Calculated properties

Bi2Te3 (space group R-3m) by HSEsol → computed bandgap 0.55 eV [expt.: band gap = 0.17 eV (rhombohedral tetradymite)]
(11-20)-oriented PtSeTe surface (space group P3m1, No. 156), 5.9 Å thick layer by GGA-PBE → work function Φ 4.99 eV
MgO2 (space group Pa-3), neutral Mg vacancy, 24-atom cell by revTPSS → total spin moment m$_s$ of the cell 2 μB, maximum atom-resolved spin moment 0.174 μB
CuAu-I AlInAs$_2$, silicon-for-arsenic substitution, with 6.25% silicon by GGA-PBE → computed largest energy gap near the Fermi level 0.480 eV, computed E$_{LUMO}$ − E$_{HOMO}$ 0.000 eV